Simulation summary

Li2NiO2 (P-3m1), spins up-up-down
functional: HSE06
maximum local spin moment: 1.699 μB
energy relative to the FM-initialized state: 12.30 meV per Ni atom

YTiCl6 (Fm-3m, cubic)
functional: r2SCAN
formation enthalpy: -2.1 eV/atom

SbNO (I2_12_12_1, orthorhombic)
functional: r2SCANh
computed Eg (direct): 2.796 eV

ScTiIr2 (P4/mmm, tetragonal)
functional: PET-OMat-S (machine-learned potential)
remark: without LO-TO splitting
ω_max(Γ): 332 cm^-1

C2H4P4 (Cc, monoclinic), at p = 3 GPa
functional: MGGAC
average electron effective mass: 0.65 m_e

Co2AuSn (P4/mmm, tetragonal), +2% equibiaxial strain in (100)
functional: LDA (VWN)
computed energy band gap: 0.0 eV

CaYSe2 (Fd-3m)
functional: r2SCAN
atomic volume: 25 Å3/atom

ordered NiGe0.5Si0.5 (Pmc2_1, orthorhombic), +1.6% uniaxial strain parallel to [100]
functional: r2SCAN
lattice parameter a: 3.432 Å
unit-cell parameter b: 5.661 Å
unit-cell edge length c: 5.200 Å
density: 7.169 g/cm^3
mean NN distance: 2.291 Å
shortest center-to-vertex distance in the Ni coordination polyhedron: 2.268 Å

ordered MgNi5As1.5P0.5 (C2, monoclinic)
functional: SCAN+rVV10
mean density of states in a window of roughly ±0.4 eV centred on EF: 0.581 states/eV per atom

VGe2 (I4/mmm)
functional: r2SCAN
mean density of states in a window of roughly ±0.2 eV centred on EF: 0.407 states/eV per atom
⟨vF⟩: 5.192 10⁵ m/s
polycrystalline shear modulus in the Voigt-Reuss-Hill approximation: 115.0 GPa
Young's modulus (Voigt–Reuss–Hill average): 273.2 GPa
energy relative to the Fddd phase: 7.640 meV/atom
Poisson's ratio (Voigt–Reuss–Hill average): 0.187

VAu2 (Cmcm, orthorhombic), -3% uniaxial strain parallel to [100]
functional: PBEsol
atomic volume: 16 Å3/atom
measured: unstrained VAu2 (Cmcm): volume 15.93 Å³/atom (diffraction)

ordered Hf0.75Zr0.25S1.25Se0.75 (P3m1, trigonal)
functional: HSE03
computed Eg (direct): 1.564 eV